First-principles data

Compound  Symmetry  System  Functional  Remark  Valence band maximum below the vacuum level [eV]  experiment
lead tin oxide PbSnO2  P4/nmm  2D form, 3-layer  HSE06@PBE  doubtful  3.90  -
Si2N2O  -  (010) film, about 8 Å thick, with Sb for the outermost N  PBE+D3  -  4.03  -
Al5PAs3Sb(010) slab  Imm2  4.1 Å thick  HSEsol  -  5.57  -
As2Se3  C2/m  sheet, 1 layer  HSE  -  5.52  -
RbTiPBr2(11-20) slab  P-6m2  8.4 Å thick  GGA-PBEsol  -  4.31  -
InGa2As3  Imm2  (100) surface, 6.1 Å film  LDA  -  5.16  -
scandium aluminum nitride ScAlN2  P3m1  (11-20) facet, 10.0 Å thick  TPSS  -  4.15  -
orthorhombic germanium selenide  -  2D form, 4-layer  HSE06@PBE  -  4.77  GeSe (orthorhombic (GeS-type, Pnma)): ionisation energy 5.47 eV (photoemission)
GeSi2(010) slab  Imma  film thickness: 17.5 Å, termination: H  HSE06@PBE  -  4.74  -
indium arsenide (InAs)  Pa-3  (001) facet, 3.7 Å thick  GGA-PBE  -  5.31  InAs (F-43m): ionisation energy 5.42 eV
o-hafnia(100) slab  Pca2_1  10.4 Å thick  LDA  doubtful: a label or description may not fit the structure that was computed  7.49  -
Sn3Ge5S3Se5  Pm  2D form, 2-layer  rev-vdW-DF2  doubtful  4.87  -
1T-HfS2  P-3m1  sheet, 1 layer  GGA-PBE  -  6.37  -
In2AlNP2(11-20) slab  P3m1  3.8 Å thick  LDA  -  5.81  -
cadmium zinc sulfide CdZn4S5  R3m  (11-20) facet, 7.7 Å thick  GGA-PBE  -  6.01  -
AgCuAs2S2(100) slab  Pmn2_1  3.9 Å thick  GGA-PBE  -  5.11  -
Si3H  P-3m1  2D form, layer number N = 1  HSEsol  -  5.03  -
intermetallic KRbAu2(110) slab  Fm-3m  11.6 Å thick  r²SCAN+rVV10  -  3.60  -
GaTe  -  sheet  r²SCAN  -  5.49  -
titanium trisulfide (TiS3)  -  2D form  GGA-PBE  -  5.39  -
aluminum gallium oxide AlGaO3  R-3  (0001) facet, 8.8 Å thick  GGA-PBEsol  -  6.66  -
LGSe (LiGaSe2)  R3m  (11-20) facet, 6.1 Å thick  GGA-PBE  -  5.83  -
In3AsSb2(100) slab  I-4m2  6.8 Å thick  GGA-PBEsol  -  4.63  -
clinopyroxene magnesium metagermanate(001) slab  C2/c  7.7 Å thick  GGA-PBE  -  6.43  -